DFT results

* Zr2Hf3S9Se (No. 156), neutral V(S) center (site 5 of 9), 45-atom cell: r²SCAN+D3(BJ) (remark: doubtful: the moment doesn't fit the electron count, so bands are partly filled on this k-mesh) total magnetization of the cell 1.81 μB, maximum atom-resolved spin moment 0.306 μB
* RuRh4Pt4 (I4/mmm): PET-OMat-S (machine-learned potential) bulk modulus B 245 GPa
* TiZr7N8 (No. 123), neutral H(i) center, 32-atom cell: r²SCAN+SOC N(E) within ~0.4 eV of EF 0.326 states/eV per atom
* (110) Ni3Te2Se4 surface (No. 12), 10.8 Å film: HSEsol N(E) within ~0.2 eV of EF 0.437 states/eV per atom
* (001) CdAuRbS2 surface (No. 54), 3.5 Å film: PET-MAD-S 1.6 (machine-learned potential) E_surf 0.32 J/m2
* 2H delafossite AlCuO2, Ti(Al) center, 1 in 18: DFT-HSE06 substitutional energy 0.67 eV
* HfFe4Ge6 (I-42m), (001) surface, 13.0 Å film: HISS (remark: doubtful: it includes the strain energy of another functional's geometry) E_surf 1.93 J/m2
* WHf3C4 (No. 12): PET-OMAD-S (machine-learned potential) isotropic shear modulus μ (Hill approximation) 170.1 GPa, modulus of elasticity (Hill average) 418.8 GPa, Poisson's ratio (Voigt–Reuss–Hill average) 0.231, polycrystalline longitudinal elastic wave velocity vl 5.952 km s⁻¹, isotropic aggregate VS 3.519 km s⁻¹, Debye temperature (elastic) 512.7 K
* Ga2In2SSe3 (No. 6), neutral Se(S) center (next to 3 Ga), 32-atom cell, from the pure elements: BEEF-vdW (remark: doubtful: it includes the strain energy of another functional's geometry) energy of formation 0.20 eV
* Cu2SrSiS4 (No. 121), Ge(Si) center, 1 in 4: HISS theoretical largest spacing between adjacent energy levels near the Fermi level 2.886 eV, theoretical energy separation between the highest filled and lowest empty states 2.886 eV; vs observed: undoped Cu2SrSiS4 (P3121): band gap 3.04 eV (powder, 295 K, diffuse reflectance)
* Ti5MnIr6 (P2/m), (001) surface, 19.8 Å film: HISS (remark: not the ground state) theoretical bandgap 0.00 eV
* Al5Ga3P6As2 (No. 6), neutral V(P) center (site 1 of 6), 32-atom cell: DD-r²SCANH (remark: doubtful: a hybrid seldom loses a moment, so this one has probably kept a false state from its start) theoretical largest spacing between adjacent energy levels near the Fermi level 1.405 eV, theoretical energy separation between the highest filled and lowest empty states 0.000 eV, total magnetization of the cell 0.000 μB, maximum atom-resolved spin moment 0.000 μB
* (110) Bi3CuO6 surface (No. 10), 12.6 Å film: DFT-r2SCAN ionisation energy 5.37 eV
* (11-20) ZnSe surface (No. 160), 6.0 Å film: DFT-r2SCAN theoretical bandgap 2.71 eV; vs observed: bulk ZnSe (F-43m): band gap 2.8 eV (0 K)
* (110) TiZr4N5 surface (No. 87), 10.0 Å film: DFT-HSE06 N(E) within ~0.2 eV of EF 0.299 states/eV per atom
* Ir4La2MgSi3 (No. 21), Ru(Ir) center (site 2 of 3), 1 in 12: DFT-HSE06 (remark: doubtful: it includes the strain energy of another functional's geometry) substitutional energy 0.32 eV